When SrPb$_2$Bi (P4/mmm, tetragonal) is calculated with r2SCAN+rVV10, the atomic volume is 31.3 A^3/atom.
When AgZn$_2$AlTe$_4$ (I$\bar{4}$2m, tetragonal) is calculated with r2SCAN+rVV10, the atomic volume is 29.2 A^3/atom.
We ran r2SCAN on CsHf8Ti16C16S12 (P-6m2) and found that its atomic volume is 15.3 A^3/atom.
We ran r2SCAN on CsGaSb4Si2S12 (P-42c) and found that its atomic volume is 26.5 A^3/atom.
We ran r2SCAN on TiPt6Zn (P4/mmm) and found that its atomic volume is 14.9 A^3/atom.
When V2WS4 (P-1) is calculated with r2SCAN, the atomic volume is 16.6 A^3/atom.
We ran HSE06 on KAcMnWO$_6$ (Pc, monoclinic) and found that its atomic volume is 13.2 A^3/atom.
When Pd4Al3Ge (R3) is calculated with r2SCAN, the atomic volume is 14.6 A^3/atom.
When Mg$_7$Ni$_4$V$_3$O$_{16}$ (P2/m, monoclinic) is calculated with HSE06, the atomic volume is 9.8 A^3/atom.
When BiPtSe (P213) is calculated with PBEsol, the atomic volume is 22.3 A^3/atom.
We ran r2SCAN on naumannite (silver selenide) and found that its atomic volume is 20.1 A^3/atom. As measured, it has a volume of 19.86 Å³/atom (290 K, diffraction).
We ran r2SCANh on La$_6$Ge$_2$RuS$_{14}$ (P3, trigonal) and found that its atomic volume is 23.4 A^3/atom.
We ran PBEsol on Zr$_4$NiGe (I422, tetragonal) and found that its atomic volume is 18.6 A^3/atom.
We ran r2SCAN+rVV10 on Sc2Ta2W3Re2 (I4mm) and found that its atomic volume is 16.8 A^3/atom.
When Ta$_3$C$_2$S$_2$ (P$\bar{3}$m1, trigonal) is calculated with r2SCAN, the atomic volume is 14.7 A^3/atom.
We ran r2SCAN on Mo$_4$AgB$_4$Sb (I$\bar{4}$2m, tetragonal) and found that its atomic volume is 12.9 A^3/atom.
We ran r2SCAN+U+rVV10 on CaCuMg$_{14}$O$_{16}$ (Pmmm, orthorhombic) and found that its atomic volume is 9.6 A^3/atom.
We ran r2SCAN+rVV10 on ordered Mg$_{0.75}$Zn$_{0.25}$Se (P$\bar{4}$3m, cubic) and found that its atomic volume is 25.1 A^3/atom.
When copper aluminum ditelluride (CuAlTe$_2$) (I$\bar{4}$2d, tetragonal) is calculated with r2SCAN, the atomic volume is 27.4 A^3/atom.
When TiTaPd$_6$ (P6$_3$/mmc, hexagonal) is calculated with r2SCAN, the atomic volume is 15.0 A^3/atom.
We ran r2SCAN+rVV10 on RbTlAt$_4$ (I4mm, tetragonal) and found that its atomic volume is 47.6 A^3/atom.
We ran HSE06 on BaHgO$_2$ (R$\bar{3}$m, rhombohedral) and found that its atomic volume is 23.9 A^3/atom. When BaHgO2 (P6322) is measured, the volume is 20.59 Å³/atom (diffraction).
We ran r2SCAN+rVV10 on BaSrCuH$_5$ (Ama2, orthorhombic) and found that its atomic volume is 14.9 A^3/atom.
We ran r2SCAN+U on CuBe$_3$AlO$_5$ (R$\bar{3}$m, rhombohedral) and found that its atomic volume is 8.0 A^3/atom.